Calculated properties

When orthorhombic Sc₂CrMo₂O₁₂ (space group Fmm2, no. 42) is calculated with HSE06, the calculated band gap E_g is 2.8 eV.
When triclinic CuSb₃₁O₄₈ (space group P1, no. 1) is calculated with HSE06, the calculated band gap E_g is 1.5 eV.
We ran r²SCAN on cubic Ti₆Ta₂Co₁₇Al₆Si (space group Fm3̄m, no. 225) and found that its calculated band gap E_g is 0.0 eV.
When triclinic Ga₁₈Al₁₇Ge₂As₃₅ (space group P1, no. 1) is calculated with HSE06, the calculated band gap E_g is 1.9 eV.
We ran r²SCAN on cubic Sr₂Nb₂O₇ (space group Fd3̄m, no. 227) and found that its calculated band gap E_g is 1.3 eV. Experimentally, Sr2Nb2O7 (phase not stated) has a band gap of 3.9 eV (indirect, with tail to 3.4 eV, photoelectrolysis quantum efficiency).
When thortveitite-type Mg₂As₂O₇ (space group C2/m, no. 12) is calculated with an optimally tuned hybrid with spin-orbit coupling, the calculated band gap E_g is 7.1 eV.
When ZrOSe (space group P213) is calculated with DD-r2SCANH with spin-orbit coupling, the calculated band gap E_g is 3.0 eV.
When orthorhombic Ba₂Sr₂GeTe₂ (space group Fdd2, no. 43) is calculated with HSE06, the calculated band gap E_g is 1.3 eV.
We ran r2SCANh on triclinic La₈AuGaAl₆O₂₄ (space group P1̄, no. 2) and found that its calculated band gap E_g is 2.1 eV.
We ran HSE06 on (N2O)(SO2F2)2 (space group P1) and found that its calculated band gap E_g is 6.7 eV.
When tetragonal Cs₂SrNi₄Ge₄ (space group I4/mmm, no. 139) is calculated with HSE06, the calculated band gap E_g is 0.0 eV.
We ran HSE06 on triclinic GdSnI₈O₂₃F (space group P1, no. 1) and found that its calculated band gap E_g is 4.0 eV.
We ran HSE06 on monoclinic LaNdGa₂O₆ (space group P2₁/m, no. 11) (remark: 4f levels left out) and found that its calculated band gap E_g is 5.5 eV.
When orthorhombic Zr₃N₄ (space group Pnma, no. 62) is calculated with DD-r2SCANH with spin-orbit coupling, the calculated band gap E_g is 2.0 eV. In the lab, it shows a band gap of 1.8 eV (optical absorption).
When orthorhombic ZnAs₂O₄ (space group Pnma, no. 62) is calculated with HSE06, the calculated band gap E_g is 4.0 eV.
When triclinic HgAl₂TeSe₃ (space group P1, no. 1) is calculated with HSE06, the calculated band gap E_g is 2.2 eV.